Calculated properties

r²SCAN+U run on MgNiPd2O6 (Cmmm, no. 65) finished: volume = 10.4 Å³/atom
r2SCAN run on Ti7NbN8 (Fm-3m, no. 225) finished: volume = 9.7 Å³/atom
r2SCAN run on Na2Hf2Sb2O (I4/mmm) finished: volume = 22.5 Å³/atom
r2SCAN run on Ni3CuAl5 (R3m, no. 160) finished: volume = 13.0 Å³/atom
HSE06+D3 run on AgAlP2S6 (P-31c) finished: volume = 19.6 Å³/atom
r2SCAN run on Gd3O3N (I4132, no. 214) finished: volume = 16.7 Å³/atom
r²SCAN+rVV10 run on Rb2Mg3Te4 (Pm, no. 6) finished: volume = 35.6 Å³/atom
r2SCAN run on ZnSnO2F2 (Pmma, no. 51) finished: volume = 11.9 Å³/atom
r2SCAN run on 4H hexagonal silver finished: volume = 17.3 Å³/atom [experimental value: volume = 18.04 Å³/atom (diffraction)]
r²SCANh run on MgTiMoO6 (P3, no. 143) finished: volume = 10.9 Å³/atom
HSE06+D3 run on SnSbSeSF (C2/m, no. 12) finished: volume = 22.1 Å³/atom
r2SCAN run on CuZn2AlTe4 (I-4, no. 82) finished: volume = 28.0 Å³/atom
r²SCAN+U run on SrCrF5 (C2/c, no. 15) finished: volume = 15.7 Å³/atom
r²SCAN+rVV10 run on SnAs (Pnnm) finished: volume = 25.7 Å³/atom
r²SCAN+rVV10 run on Rb4O (I4/mmm, no. 139) finished: volume = 53.3 Å³/atom
r2SCAN run on Ca3Ga4Al7 (C2/m, no. 12) finished: volume = 19.5 Å³/atom
r2SCAN run on La4Y2O9 (C2/m, no. 12) finished: volume = 15.9 Å³/atom
r²SCAN+rVV10 run on Ba2Pr7P6 (R-3m, no. 166) finished: volume = 31.8 Å³/atom
r2SCAN run on In11S16 (P-4m2, no. 115) finished: volume = 24.0 Å³/atom
r2SCAN run on Ru2Ir3Be (P4/mmm) finished: volume = 12.8 Å³/atom
HSE06+D3 run on In2AsSe (P-3m1, no. 164) finished: volume = 28.1 Å³/atom
r²SCANh run on rhombohedral lanthanum aluminate finished: volume = 10.8 Å³/atom [experimental value: volume = 10.85 Å³/atom (diffraction)]
r2SCAN run on MnRh2O4 (Fd-3m) finished: volume = 11.4 Å³/atom
HSE06+D3 run on ordered Sn0.5Ge0.25Si0.25 (I-42d, no. 122) finished: volume = 26.9 Å³/atom